Computed values

PET-MAD-S 1.6 (machine-learned potential) predicts that ferruccite (NaBF4) (Cmcm) has a cell volume per atom of 11.6 Å^3/atom. In the lab, it shows a volume of 12.11 Å³/atom (diffraction).

PET-OMat-S (machine-learned potential) predicts that cubic perovskite barium manganite has a cell volume per atom of 13.0 Å^3/atom. Experimentally, BaMnO3 (P63/mmc) has a volume of 13.54 Å³/atom (diffraction).

DFT-PBEsol predicts that GaAl5P3As3 (P3m1) (at 4 GPa) has a cell volume per atom of 20.6 Å^3/atom.

MACE-MPA-0 (machine-learned potential) gives ThFe4Al8 (I4/mmm) (+0.75% uniaxial strain along [110]) a cell volume per atom of 15.1 Å^3/atom.